We ran vdW-DF3-opt1 on the (001) surface of MoNi2 in I4/mmm (10.7 Å film) and found that its density of states within about 0.2 eV of the Fermi energy is 1.032 states/eV per atom.

We ran vdW-DF2 on a (100)-oriented slab of Al2Ba3GeSi (about 11 Å thick (on the ordered crystal's own axes), with Cd for the outermost Al) and found that its density of states within about 0.2 eV of the Fermi energy is 0.580 states/eV per atom.

When the ClCsO2Rb(010) surface in #8 (9.7 Å film) is calculated with DFT-r2SCAN, the density of states within about 0.2 eV of the Fermi energy is 1.341 states/eV per atom.

When a (110)-oriented slab of Ta3W (about 9 Å thick, with V for the outermost W) is calculated with DFT-r2SCAN, the density of states within about 0.2 eV of the Fermi energy is 1.150 states/eV per atom.

We ran DFT-PBEsol on a (010)-oriented slab of Rh2Ti (about 8 Å thick, with Ni for the outermost Rh) and found that its density of states within about 0.2 eV of the Fermi energy is 0.796 states/eV per atom.

We ran DFT-r2SCAN on the Cr4Fe(100) surface in #12 (11.5 Å film) (remark: doubtful) and found that its density of states within about 0.2 eV of the Fermi energy is 0.829 states/eV per atom, its spin polarisation near the Fermi level is 3.43 % and its largest atomic spin magnetic moment is 2.823 Bohr magnetons.

In experiments on GaMn3 (I4/mmm), the ordered moment is 3 μB (powder, for Mn, neutron diffraction). When GaMn3 in #194 is calculated with DFT-HSE06 (remark: not the ground state), the density of states within about 0.2 eV of the Fermi energy is 0.379 states/eV per atom, the spin polarisation near the Fermi level is -45.00 % and the largest atomic spin magnetic moment is 3.399 Bohr magnetons.

We ran MS-B86bl on the (010) surface of Ca3Pd2Au in Cmmm (14.8 Å film) (remark: doubtful) and found that its density of states within about 0.2 eV of the Fermi energy is 0.360 states/eV per atom.